DFT results

1. Be2SnZn2Te5 (Imm2): PBEsol theoretical minimum direct energy gap 0.853 eV
2. Al1 P1 S2 Se2 (C2): B1WC theoretical minimum direct energy gap 2.856 eV
3. As1 F6 Tl1 (R-3), -1.5% biaxial strain in the (11-20) plane: HSE06 theoretical minimum direct energy gap 6.238 eV
4. YSeO3F (P21/m), -0.75% uniaxial strain along [100]: GW (G₀W₀@r2SCAN) theoretical minimum direct energy gap 6.782 eV
5. Al6 As1 P2 Sb3 (P3m1), +1.5% biaxial strain in the (11-20) plane: HISS theoretical minimum direct energy gap 1.173 eV, energy difference ΔE with respect to the unstrained lattice 5.311 meV atom⁻¹, average in-plane stress (σxx + σyy)/2 (tensile > 0) 2.249 GPa
6. strontium aluminum oxide SrAl2O4 (C2), -0.75% biaxial strain in the (010) plane: MGGAC theoretical minimum direct energy gap 5.460 eV; vs experiment: unstrained SrAl2O4 (P21): optical gap 6.5 eV (onset of fundamental absorption in VUV spectra)
7. NaZnSH (R-3m): MS0 theoretical minimum direct energy gap 3.483 eV
8. mercury zinc telluride HgZn4Te5 (Imm2): PBEsol theoretical minimum direct energy gap 0.674 eV
9. Au2 Br1 I1 (P-421m), -1% uniaxial strain along [110]: GW (G₀W₀@HSE06) theoretical minimum direct energy gap 2.754 eV
10. Al1 As1 Ga1 P1 (R3m), on the lattice of InAlPAs: N12-SX theoretical minimum direct energy gap 1.575 eV
11. Na3As-type Na3Sb, at 8 GPa: HSE06 theoretical minimum direct energy gap 1.765 eV; vs experiment: Na3Sb (hexagonal, P63/mmc): band gap 1.1 eV (n-type photocathode)
12. wurtzite ZnTe, +3% biaxial strain in the (11-20) plane, other dimensions held: PBEsol+D3(BJ) theoretical minimum direct energy gap 1.065 eV; vs experiment: ZnTe (P63mc): band gap 2.3 eV (nanostructure, micro-photoluminescence of single nanowires at room temperature)